DFT results

| compound | space group | system | experiment | functional | remark | result |
|---|---|---|---|---|---|---|
| TaTiRu2 | P4/mmm, no. 123 | shear strain of +4.5% between the [110] and [001] directions | - | rSCAN | - | mean magnitude of the group velocity on the Fermi surface 3.415 10⁵ m/s |
| AuInSn | Cm, no. 8 | - | - | LDA | doubtful | mean magnitude of the group velocity on the Fermi surface 10.88 10⁵ m/s |
| TiMoN2 | P-3m1, no. 164 | external pressure of 15 GPa | - | revPBE | doubtful | mean magnitude of the group velocity on the Fermi surface 3.610 10⁵ m/s |
| TiReFeIr | P4mm, no. 99 | - | - | LDA | - | mean magnitude of the group velocity on the Fermi surface 2.347 10⁵ m/s; highest spin moment of any atom 0.961 μ_B |
| PtAgCuNi | Pmmm, no. 47 | - | - | PBEsol | - | mean magnitude of the group velocity on the Fermi surface 4.268 10⁵ m/s |
| 2H-gold | - | - | Au (Fm-3m): shear modulus = 27 GPa, Young's modulus = 80 GPa | optB88-vdW | - | mean magnitude of the group velocity on the Fermi surface 12.98 10⁵ m/s; G_Hill 36.09 GPa; Young's modulus (Voigt–Reuss–Hill average) 101.0 GPa |
| nickel arsenide (NiAs) | Fm-3m, no. 225 | - | - | PBE | doubtful | mean magnitude of the group velocity on the Fermi surface 7.884 10⁵ m/s |
| Ti2SeS | Imm2 | +1.5% biaxial strain in the (100) plane | - | PBEsol | - | mean magnitude of the group velocity on the Fermi surface 2.224 10⁵ m/s |